When Hf3Zr5C2N2 (C2) is calculated with MACE-MPA-0 (machine-learned potential), the volume is 16.4 Å^3/atom. When Zr3Hf3Ge2P (P-62m) is calculated with PBEsol, the volume is 18.7 Å^3/atom. When InGa2AlAs4 (I-4) is calculated with r²SCAN, the volume is 24.1 Å^3/atom. When NaLi3C2O6 (P-3m1) is calculated with r²SCAN, the volume is 10.7 Å^3/atom. When La6Sn3N2 (I4/mmm) is calculated with PBEsol, the volume is 28.7 Å^3/atom. When TaTi2Nb12 (I4/m) is calculated with PBEsol, the volume is 17.4 Å^3/atom. We ran r²SCAN on HfZrCoNi (Amm2) and found that its volume is 16.0 Å^3/atom. We ran PET-OMAD-S (machine-learned potential) on PbSnSTe (Pmm2) and found that its volume is 28.5 Å^3/atom. We ran AM05 on Ba4IrS6 (R-3c) and found that its volume is 26.6 Å^3/atom. When ReMoB4 (Cm) is calculated with r²SCAN, the volume is 9.0 Å^3/atom. When K2CuIrH6 (P-3m1) is calculated with r²SCAN+D3(BJ), the volume is 13.3 Å^3/atom. We ran r²SCAN on CaMg5AlGa (C2/c) and found that its volume is 23.4 Å^3/atom. When CaWO4 (P2/c) is calculated with HSE06, the volume is 12.9 Å^3/atom. Measurements on CaWO4 (I41/a) find a volume of 13.02 Å³/atom (298 K, diffraction). When V2S (P4/nmm) is calculated with LDA, the volume is 13.2 Å^3/atom. When PdF3 (P321) is calculated with vdW-DF-cx (remark: doubtful: it relaxed to a cell whose proportions differ from the given one's by over 8%), the volume is 13.5 Å^3/atom. As measured, it has a volume of 13.03 Å³/atom (diffraction). When VAu3 (Pm-3m) is calculated with SevenNet-0 (machine-learned potential), the volume is 17.3 Å^3/atom. We ran PBEsol on AlW4 (I4/m) and found that its volume is 15.5 Å^3/atom. When Ag3AsS4 (Pmn21) is calculated with r²SCAN+D3(BJ)-ATM, the volume is 22.0 Å^3/atom. As measured, Ag3AsS4 (Pmn21) has a volume of 22.33 Å³/atom (diffraction). We ran HSE06 on AuCu2GaTe4 (Amm2) and found that its volume is 27.4 Å^3/atom. When TaNb2Se6H3 (Cm) is calculated with LDA, the volume is 16.1 Å^3/atom. We ran MACE-MPA-0 (machine-learned potential) on Ru2CuO6 (P42/mnm) and found that its volume is 10.8 Å^3/atom. When NbMoRuC (P-6m2) is calculated with r²SCAN, the volume is 13.3 Å^3/atom. When Li2CuAgO4 (Pmm2) is calculated with r²SCAN, the volume is 11.3 Å^3/atom. We ran PBEsol on Cu2CdGeSeTe3 (Cm) and found that its volume is 26.5 Å^3/atom.